Calculated properties

Fe₄Co₃Pd (space group Im3̄m, No. 229) by EAM (force field) => volume per atom 11.8 Å³ per atom
Sb4Se3S3 (space group Pmn21), -2.4% biaxial strain in the (010) plane by PBE+D3(BJ) => volume per atom 24.5 Å³ per atom
B20 CrSi by DFT-r2SCAN => volume per atom 11.8 Å³ per atom [expt.: volume 12.33 Å³/atom (diffraction)]
ordered In₀.₂₅Al₀.₇₅Sb (space group R3m, No. 160) by DFT-PBE => volume per atom 31.9 Å³ per atom
ordered Hf₀.₅Zr₀.₅O₂ (space group Pban, No. 50) by DFT-PBE => volume per atom 11.4 Å³ per atom
zinc-blende GaAs (space group F-43m) by DFT-r2SCAN => volume per atom 22.8 Å³ per atom [expt.: volume 22.59 Å³/atom (diffraction)]
Pb2TeS (space group R-3m) by DFT-PBE => volume per atom 31.3 Å³ per atom
MgIn2GeO6 (space group P-6m2) by MACE-MPA-0 (machine-learned potential) => volume per atom 12.3 Å³ per atom
Sn5Ge11 (space group P3m1) by DFT-PBEsol => volume per atom 26.4 Å³ per atom
GeBi₂S₂Te₂ (space group I4̄m2, No. 119), at 6 GPa by DFT-PBEsol => volume per atom 24.6 Å³ per atom
ordered Si₀.₅Ge₀.₅ (space group P3m1, No. 156) by DFT-PBEsol => volume per atom 21.2 Å³ per atom
ZrSiO₄ (space group R3̄m, No. 166), at 4 GPa by rigid-ion Morse (force field) => volume per atom 22.8 Å³ per atom [expt.: ZrSiO4 (I41/amd) at ambient pressure: volume 10.88 Å³/atom (diffraction)]
AgCu₃O₂ (space group Cmce, No. 64), -2% uniaxial strain along [100] by CHGNet 0.3.0 (machine-learned potential) => volume per atom 14.4 Å³ per atom
LuNbO₄ (space group P2/c, No. 13), -0.75% biaxial strain in the (001) plane by MACE-MPA-0+D3(BJ) (machine-learned potential) => volume per atom 11.7 Å³ per atom
YCrO4 (space group I41/a) by PET-OMat-S (machine-learned potential) => volume per atom 12.1 Å³ per atom [expt.: YCrO4 (I41/amd): volume 13.17 Å³/atom (diffraction)]
MnCr₂O₄ (space group F4̄3m, No. 216), -2% biaxial strain in the (001) plane by DFT-PBEsol => volume per atom 10.3 Å³ per atom [expt.: unstrained MnCr2O4 (Fd-3m): volume 10.72 Å³/atom (diffraction)]